PBEsol run on Y2PtZn (P4/mmm) (remark: without LO-TO splitting) finished: highest zone-center phonon frequency = 188 cm⁻¹
SevenNet-l3i5+D3(BJ) (machine-learned potential) run on TiSi4C5 (R3m) (remark: without LO-TO splitting) finished: highest zone-center phonon frequency = 846 cm⁻¹
r2SCAN run on InGaN2 (P3m1) (remark: without LO-TO splitting) finished: highest zone-center phonon frequency = 661 cm⁻¹
PET-OMat-S (machine-learned potential) run on FeCoGeSi (P21) (remark: without LO-TO splitting) finished: highest zone-center phonon frequency = 404 cm⁻¹
PBEsol run on Cd1 Rb1 Sb1 (P4/nmm) (remark: without LO-TO splitting) finished: highest zone-center phonon frequency = 140 cm⁻¹
PBE run on In1 N4 Sc2 Y1 (I-4m2), +2% (001) biaxial strain (remark: without LO-TO splitting) finished: highest zone-center phonon frequency = 523 cm⁻¹
PBE run on hexagonal CrSi2 (remark: without LO-TO splitting) finished: highest zone-center phonon frequency = 466 cm⁻¹ [expt.: highest zone-centre phonon 456 cm⁻¹ (the highest Raman-active mode, at 295 K, by Raman spectroscopy, on a single crystal)]
PET-OMAD-S (machine-learned potential) run on Mo6SbTe8 (R-3) (remark: without LO-TO splitting) finished: highest zone-center phonon frequency = 270 cm⁻¹
LDA run on B2 TiRu (remark: without LO-TO splitting) finished: highest zone-center phonon frequency = 234 cm⁻¹
WC run on Mo1 N2 Ti1 (P-6m2), lattice parameters set to HfMoN2 values (remark: without LO-TO splitting) finished: highest zone-center phonon frequency = 549 cm⁻¹
PET-OMat-S (machine-learned potential) run on Mo1 N8 Nb7 (P2/m) (remark: without LO-TO splitting) finished: highest zone-center phonon frequency = 564 cm⁻¹
SevenNet-l3i5 (machine-learned potential) run on Sc2 Si1 Zn1 (P4/mmm) (remark: without LO-TO splitting) finished: highest zone-center phonon frequency = 255 cm⁻¹
PBEsol run on Pb1 Sb1 (P4/mmm) (remark: without LO-TO splitting) finished: highest zone-center phonon frequency = 92 cm⁻¹
MACE-MPA-0 (machine-learned potential) run on Ge1 O8 Si2 Sn1 (R3m) (remark: without LO-TO splitting) finished: highest zone-center phonon frequency = 1145 cm⁻¹
MACE-MPA-0 (machine-learned potential) run on Se1 Te5 Zn6 (P3m1) (remark: without LO-TO splitting) finished: highest zone-center phonon frequency = 203 cm⁻¹
GFN1-xTB (tight binding) run on Si3C2Ge (P3m1) (remark: doubtful: it relaxed to a cell whose proportions differ from the given one's by over 8%; without LO-TO splitting) finished: highest zone-center phonon frequency = 704 cm⁻¹